First-principles data

Formula & Space group & Theory & Volume [Å³ per atom] & experimental value \\
\hline
MgGe4S2 & R-3m & HSE06+D3 & 21.1 & - \\
Ti3BeB5 & Pmma & r²SCAN & 8.9 & - \\
TiCuAl$_{2}$ & #123 & r²SCAN & 14.4 & - \\
BaSr$_{7}$Ac$_{8}$Ga$_{8}$Ti$_{8}$O$_{48}$ & #216 & PBE0 & 12.1 & - \\
MgMnPd & #129 & r²SCAN & 15.9 & - \\
K4ZnGa12P10 & I-43m & r²SCAN & 20.6 & - \\
Sn$_{2}$TeS & #31 & r²SCAN & 29.8 & - \\
Ba$_{15}$O$_{14}$ & #69 & optB86b-vdW & 21.8 & - \\
K$_{2}$CdSnTeSeS$_{2}$ & #9 & r2SCANh & 32.0 & - \\
beryllium orthovanadate (Be$_{3}$V$_{2}$O$_{8}$) & #81 & r²SCAN & 10.2 & - \\
TlMg$_{2}$SbO$_{6}$ & #148 & r2SCAN+rVV10 & 11.5 & - \\
Li$_{2}$CuVSe$_{2}$S$_{2}$ & #35 & r²SCAN & 22.9 & - \\
In$_{4}$Se$_{2}$S$_{3}$ & #12 & r2SCAN+rVV10 & 23.1 & - \\
KBaMgGaSe$_{4}$ & #82 & r²SCAN & 29.1 & - \\
CoNi$_{2}$Pd & #123 & r²SCAN & 11.9 & - \\
Sn$_{3}$GeO$_{8}$ & #65 & r²SCAN & 11.4 & - \\
LiTaIrIn & #216 & r²SCAN & 15.8 & - \\
Co$_{2}$Si$_{3}$Se$_{3}$ & #148 & r2SCAN+rVV10 & 16.5 & - \\
Au$_{3}$Si$_{4}$P$_{4}$H & #156 & r²SCAN & 19.3 & - \\
lithium metatitanate (Li$_{2}$TiO$_{3}$) & #36 & r2SCAN+U & 11.1 & Li2TiO3 (C2/c): volume 8.86 Å³/atom (diffraction) \\
Nd2MgO3 & Immm & GGA-PBEsol & 14.2 & - \\
LaMgAsO & P4/nmm & HSE & 20.4 & - \\
Sr7Sn2Bi2 & R-3m & r²SCAN & 41.9 & - \\
K$_{3}$WN$_{3}$ & #12 & r²SCAN & 20.3 & - \\